Computed values

Compound & Space group & System & expt. & Method & Remark & Result \\
\hline
Ni$_{5}$O$_{12}$Ta$_{3}$ & R-3, #148 & - & - & r2SCAN+U & - & theoretical minimum direct band gap 0.34 eV \\
Li4Pd2SnGe & R3m & - & - & r2SCAN+rVV10 & - & crystal density 6.14 g/cm³; ΔE vs. competing phases 7 meV/atom; cohesive energy (E$_{coh}$) 3.42 eV per atom; total DOS at the Fermi energy 0.34 per eV per atom \\
Al$_{2}$GdO$_{6}$Sc & Pmc2$_{1}$, #26 & - & - & DFT (r2SCAN) & - & bulk modulus 217 GPa \\
B8 aluminum arsenide & - & - & bulk modulus 73 GPa (NiAs type, high-pressure phase, extrapolated to zero pressure, EDXD) & r2SCAN+rVV10 & - & bulk modulus 95 GPa \\
HfPd$_{7}$ & Fm-3m, #225 & (110) slab & - & DFT (r2SCAN) & - & vacuum work function 4.58 eV \\
As$_{4}$BeCdSi$_{2}$ & I-4, #82 & substitutional boron impurity at the silicon site ($\mathrm{B_{Si}}$) & - & derived from HSE06 and from a hydrogen-like model (on r2SCAN's band mass) & - & ΔE between dopant acceptor level E$_{A}$ and nearest band edge 0.03 eV \\
PbS$_{4}$Sc$_{2}$ & Fd-3m, #227 & - & PbS4Sc2 (Pnma): volume 21.40 Å³/atom (diffraction) & r2SCAN+rVV10 & - & volume per atom 24.5 Å3/atom \\
HfRu$_{8}$Si$_{7}$ & R3, #146 & - & - & DFT (r2SCAN) & - & bulk modulus 215 GPa \\
Co4Si & P-1 & - & - & DFT (r2SCAN) & - & largest atomic magnetic moment 1.76 μB; magnetization 1.35 T; Fermi-level spin polarization magnitude 56 %; energy of the lowest non-ferromagnetic order relative to the ferromagnetic state 46 meV per magnetic atom \\
Pb2BeSi2O7 & C2/c & - & - & DFT (r2SCAN) & - & ε$_{s}$ 18.8 \\
molybdenum dioxide & I4$_{1}$/a, #88 & (110) slab & - & DFT (r2SCAN) & - & r2SCAN molecular adsorption energy of H$_{2}$ -0.42 eV \\
Al$_{2}$Co$_{3}$Si & P-3m1, #164 & - & - & DFT (r2SCAN) & - & mean E$_{vac}$ for a set of vacancies 1.08 eV \\
Fe$_{7}$Mn$_{2}$Si$_{3}$ & Cmcm, #63 & (110) slab & - & DFT (r2SCAN) & perhaps lowered by a distortion & surface formation energy 2.38 J m⁻² \\
Pt$_{3}$Sb & I4/mmm, #139 & (112) slab & - & DFT (r2SCAN) & - & surface formation energy 1.13 J m⁻² \\
BLa$_{2}$Sc$_{2}$Si$_{2}$ & I4/mmm, #139 & - & - & DFT (r2SCAN) & - & crystal density 4.34 g/cm³; ΔE vs. competing phases 142 meV/atom; cohesive energy (E$_{coh}$) 5.12 eV per atom; total DOS at the Fermi energy 0.45 per eV per atom \\
Si$_{2}$Zr$_{3}$ & P4/mbm, #127 & - & - & DFT (r2SCAN) & - & bulk modulus 137 GPa \\